Computed values

When triclinic C$_{4}$H$_{12}$Br$_{6}$O$_{4}$Ta$_{2}$ [P-1, #2] (-3% biaxial strain in the (001) plane) is calculated with HSE06+D3, the calculated minimum direct energy gap is 3.642 eV, the E$_{strain}$ is 2.692 meV/atom and the mean biaxial stress (tension positive) is -0.873 GPa.

We ran DFT-HSE06 on scheelite-type ZrGeO$_{4}$ and found that its calculated minimum direct energy gap is 5.996 eV.

When tetragonal CuGa$_{2}$PSe$_{2}$ [I-4m2, #119] is calculated with MS2, the calculated minimum direct energy gap is 0.476 eV.

We ran DFT-HSE06 on MgCd3Se4 [C2/m] (+3% uniaxial strain along [100], other dimensions held) and found that its calculated minimum direct energy gap is 0.853 eV, its E$_{strain}$ is 6.257 meV/atom and its σ (uniaxial, tension positive) is 3.210 GPa.

When tetragonal Zn$_{2}$MgSi$_{2}$O$_{7}$ [P-42$_{1}$m, #113] is calculated with DFT-HSE06, the calculated minimum direct energy gap is 4.386 eV and the harmonic average of the effective mass of holes over crystal directions is 4.534 m_e.

When InAlO3 [P63/mmc] is calculated with DFT-PBEsol, the calculated minimum direct energy gap is 2.596 eV.

When monoclinic PbGe$_{3}$SSe$_{3}$ [Cm, #8] (-2.25% uniaxial strain along [010], other dimensions held) is calculated with WC, the calculated minimum direct energy gap is 0.403 eV.

We ran HSE06+D3 on trigonal Sb$_{2}$Te$_{3}$ [P-3m1, #164] (+1% uniaxial strain along [1-100]) and found that its calculated minimum direct energy gap is 0.584 eV, its E$_{strain}$ is 0.551 meV/atom and its σ (uniaxial, tension positive) is 0.544 GPa.

We ran ωB97X on KYbBr3 [Pm-3m] (+1.5% biaxial strain in the (111) plane, other dimensions held) (remark: 4f levels left out) and found that its calculated minimum direct energy gap is 9.544 eV, its E$_{strain}$ is 2.635 meV/atom and its mean biaxial stress (tension positive) is 0.760 GPa.

When LaLuO3 (Pnma) is measured, the optical gap is 5.6 eV (at an unstated temperature, on a single crystal). When LaLuO3 [Imma] is calculated with WC, the calculated minimum direct energy gap is 3.537 eV.

Measurements on unstrained GeSe2 (P21/c) find a band gap of 2.5 eV (crystalline). When GeSe2 [Fdd2] (+1.8% shear strain between [100] and [010]) is calculated with GLLB-SC, the calculated minimum direct energy gap is 2.890 eV.

We ran DFT-r2SCAN on rhombohedral Ga$_{4}$Y$_{3}$N$_{7}$ [R3m, #160] and found that its calculated minimum direct energy gap is 1.277 eV.